At the r²SCAN level, rhombohedral CKNO in R3m shows an E_f of -1.1 eV/atom. At the r²SCAN+U level, tetragonal CrO5V in P4/n shows a cell volume per atom of 13 Å^3/atom. At the DD-r²SCANH with spin-orbit coupling level, rhombohedral F3NaSn in R3c shows a theoretical bandgap of 6.9 eV. At the HSE06 level, orthorhombic CrN2Sc in Fmmm shows a theoretical bandgap of 2.3 eV. According to r²SCAN, cubic As9Sc7 in Fm-3m has a theoretical bandgap of 0.0 eV. According to r²SCAN, ZrCoPH in P4/nmm has a cell volume per atom of 11 Å^3/atom. According to GGA-PBE, triclinic Mn5Ni2O12 in P-1 has an E_f of -1.5 eV/atom. According to r²SCAN, monoclinic Co21Ir2Pt6 in C2/m has a cell volume per atom of 12 Å^3/atom. According to GGA-PBEsol, cubic Cu3LaMn4O12 in Im-3 has a direction-averaged CLTE (PBEsol, full QHA, T = 300 K) of 10.0 10⁻⁶/K and a PBEsol percentage of the other modes' thermal expansion cancelled at room temperature by phonons that stiffen on expansion of 0.0 %. At the r²SCAN level, cubic CdO4Tc2 in Fd-3m shows a largest site-resolved magnetic moment of 1.31 μ_B, a saturation magnetisation μ_0M_s of 0.53 T, an abs(P(E_F)) of 98 % and an E(lowest non-FM order) − E(FM) of 42 meV per magnetic atom. According to r²SCAN, monoclinic F13Na5Zr2 in C2/m has a cell volume per atom of 13 Å^3/atom. As measured, it has a volume of 13.34 Å³/atom (diffraction). At the r²SCAN level, monoclinic LiO2Pd in C2/m shows a crystal density of 6.07 g/cm^3, a ΔE vs. competing phases of 176 meV atom⁻¹ and a cohesive energy E_c of 3.91 eV/atom.